Calculated properties

ScCsTe2 (R-3m, no. 166) by the RPA on the volume (on PBEsol's orbitals) => equilibrium volume V0 within the random phase approximation (RPA) 35.39 Å3/atom
CeLi2F6 (P-31m, no. 162) by the RPA on the volume (on PBEsol's orbitals) => equilibrium volume V0 within the random phase approximation (RPA) 12.13 Å3/atom
Cs2Se (Fm-3m, no. 225) by the RPA on the volume (on PBEsol's orbitals) => equilibrium volume V0 within the random phase approximation (RPA) 48.72 Å3/atom
Li7Si2O10As (Cm, no. 8) by the RPA on the volume (on PBEsol's orbitals) => equilibrium volume V0 within the random phase approximation (RPA) 10.04 Å3/atom
Na2O2 (P63/mmc, no. 194) by the RPA on the volume (on PBEsol's orbitals) => equilibrium volume V0 within the random phase approximation (RPA) 12.47 Å3/atom; vs observed: Na2O2 (P-62m): volume 12.48 Å³/atom (diffraction)
PaNa3F8 (I4/mmm, no. 139) by the RPA on the volume (on PBEsol's orbitals) => equilibrium volume V0 within the random phase approximation (RPA) 13.41 Å3/atom; vs observed: volume 13.79 Å³/atom (diffraction)
PdK2Br2Cl2 (Cmmm, no. 65) by the RPA on the volume (on PBEsol's orbitals) => equilibrium volume V0 within the random phase approximation (RPA) 30.33 Å3/atom
MgGeP2 (I-42d, no. 122) by the RPA on the volume (on PBEsol's orbitals) => equilibrium volume V0 within the random phase approximation (RPA) 21.81 Å3/atom